DFT-HSE06 run on FeB-type lanthanum monosilicide finished: cell volume per atom = 25.6 Å³/atom; vs expt.: volume = 25.16 Å³/atom (diffraction)
r2SCAN+D4 run on zircon lutetium vanadate finished: cell volume per atom = 12.7 Å³/atom; vs expt.: volume = 12.80 Å³/atom (298 K, diffraction)
revPBE+D3 run on EuIG garnet finished: cell volume per atom = 12.2 Å³/atom; vs expt.: volume = 12.20 Å³/atom (diffraction)
revTPSS run on K3B6O10Br (space group R3m, rhombohedral) finished: cell volume per atom = 13.4 Å³/atom; vs expt.: volume = 13.12 Å³/atom (296 K, diffraction)
DFT-PBE run on Ru2Ge3 (space group P-4c2, tetragonal) finished: cell volume per atom = 15.7 Å³/atom; vs expt.: volume = 14.76 Å³/atom (diffraction)
PBE+D3 run on BaGa2Si2O8 (space group C2/c, monoclinic) finished: cell volume per atom = 14.9 Å³/atom; vs expt.: volume = 14.66 Å³/atom (diffraction)
LAK run on ErPO4 (erbium(III) phosphate) (space group I41/amd, tetragonal) finished: cell volume per atom = 11.8 Å³/atom; vs expt.: volume = 11.73 Å³/atom (diffraction)
LAK run on K2EuGeSe5 (space group P21/c, monoclinic) finished: cell volume per atom = 30.2 Å³/atom; vs expt.: volume = 29.22 Å³/atom (167 K, diffraction)
OFR2 run on IrSe2 (iridium(IV) selenide) (space group Pnma, orthorhombic) finished: cell volume per atom = 19.5 Å³/atom; vs expt.: volume = 19.35 Å³/atom (diffraction)
DFT-r2SCAN run on Ba4Ag3Ge20 (space group Pm-3n, cubic) finished: cell volume per atom = 23.8 Å³/atom; vs expt.: volume = 23.59 Å³/atom (diffraction)
BLYP run on YCl3 (yttrium trichloride) (space group C2/m, monoclinic) (remark: it relaxed far from the starting structure) finished: cell volume per atom = 59.0 Å³/atom; vs expt.: volume = 31.05 Å³/atom (diffraction)
HSE06+D3 run on δ-titanium(II) hydride finished: cell volume per atom = 6.7 Å³/atom; vs expt.: volume = 7.25 Å³/atom (diffraction)
DFT-PBEsol run on K2PdSe10 (space group Pbam, orthorhombic) finished: cell volume per atom = 28.2 Å³/atom
r2SCAN+D4 run on RhSi (rhodium monosilicide) (space group P21/c, monoclinic) finished: cell volume per atom = 13.0 Å³/atom; vs expt.: volume = 13.04 Å³/atom (diffraction)
revPBE run on tetragonal diplatinum silicide finished: cell volume per atom = 16.0 Å³/atom; vs expt.: volume = 15.49 Å³/atom (diffraction)
rev-vdW-DF2 run on BaHgSe2 (space group Pmc21, orthorhombic) finished: cell volume per atom = 31.2 Å³/atom; vs expt.: volume = 30.76 Å³/atom (153 K, diffraction)
revPBE run on Bi3FeMo2O12 (bismuth iron molybdate) (space group C2/c, monoclinic) finished: cell volume per atom = 15.0 Å³/atom
r2SCAN+D4 run on khatyrkite (copper dialuminide) finished: cell volume per atom = 14.2 Å³/atom; vs expt.: volume = 14.96 Å³/atom (diffraction)
HSE06+D3 run on L21 Pd2MnSn finished: cell volume per atom = 15.8 Å³/atom; vs expt.: volume = 16.25 Å³/atom (diffraction)
MS2 run on LiNiPO4 (lithium nickel phosphate) (space group Pnma, orthorhombic) finished: cell volume per atom = 9.7 Å³/atom; vs expt.: volume = 9.81 Å³/atom (diffraction)
optB86b-vdW run on LaCuOS (space group P4/nmm) finished: cell volume per atom = 16.6 Å³/atom; vs expt.: volume = 17.00 Å³/atom (diffraction)
vdW-DF3-opt2 run on cubic cadmium monosulfide (space group F-43m, cubic) finished: cell volume per atom = 25.2 Å³/atom; vs expt.: volume = 24.81 Å³/atom (diffraction)
optB86b-vdW run on MnPd (space group Pm-3m, cubic) finished: cell volume per atom = 14.2 Å³/atom; vs expt.: volume = 15.63 Å³/atom (diffraction)
r2SCANh run on gamma-copper monobromide finished: cell volume per atom = 22.8 Å³/atom; vs expt.: volume = 23.03 Å³/atom (diffraction)